crystal; symmetry; case; functional; remark; result; experiment
Cs3SbAsBr9; P3m1; -; PBE; -; electron effective mass 0.44 m₀; -
TaSi5C6; P3m1; -; optB86b-vdW; -; DOS near EF (about ±0.4 eV) 0.180 states/eV per atom; -
Sc2Ge3Te6; R3m; -; rev-vdW-DF2; -; V/N 28.5 Å³/atom; -
GaAl2P2As; Imm2; -; PBE; -; hole conductivity effective mass (directional harmonic mean) 0.258 m₀; -
Fe3Mn; Pm-3m; -; MACE-MPA-0 (machine-learned potential); without LO-TO splitting; highest optical phonon frequency at Γ 162 cm⁻¹; -
iridium dioxide; P42/mnm; +1.5% isotropic strain within the (110) plane; PBE; -; lowest zone-center optical phonon frequency (negative if imaginary) 168.3 cm⁻¹; -
SnGe; Imm2; +3.6% uniaxial strain along [010]; PET-OMAD-S (machine-learned potential); -; "strain energy 6.823 meV per atom; applied uniaxial stress (σ > 0 for tension) 2.017 GPa"; -
CuAu-ordered GaAlN2; P-4m2; -; PET-OMat-S (machine-learned potential); -; lowest zone-center optical phonon frequency (negative if imaginary) 250.8 cm⁻¹; -
Ti3Pb; P63/mmc; +3.6% isotropic strain within the (0001) plane; RPBE; -; "DOS near EF (about ±0.2 eV) 1.466 states/eV per atom; strain energy 24.94 meV per atom; avg. in-plane stress (+ = tension) 5.064 GPa"; -
rutile titania; -; +2.4% biaxial strain in (100), no Poisson relaxation; Buckingham (force field); -; "strain energy 18.07 meV per atom; avg. in-plane stress (+ = tension) 11.25 GPa"; -
HfPtS4; P2/m; -; PBE+D3(BJ); -; formation enthalpy -0.99 eV atom⁻¹; -
PtZnSn8; C222; same cell size and shape as NiZnSn8; PBE; -; DOS near EF (about ±0.2 eV) 0.458 states/eV per atom; -
TiSSe; P3m1; -; LDA; -; "DOS near EF (about ±0.2 eV) 0.273 states/eV per atom; mean Fermi speed 3.702 10⁵ m/s"; -
Ti2CrN3; P-3m1; -; r2SCAN; -; "DOS near EF (about ±0.2 eV) 0.376 states/eV per atom; spin polarization near the Fermi level 3.94 %; maximum site-projected spin moment 2.671 Bohr magnetons"; -
Ruddlesden-Popper distrontium stannate; I4/mmm; -; PBE; -; theoretical minimum vertical band gap 3.300 eV; Sr2SnO4 (Cmce): optical gap 4.6 eV (roughly, at an unstated temperature, by optical absorption)
CdSnPSb; R3m; at p = 6 GPa; PW91; -; DOS near EF (about ±0.2 eV) 0.367 states/eV per atom; -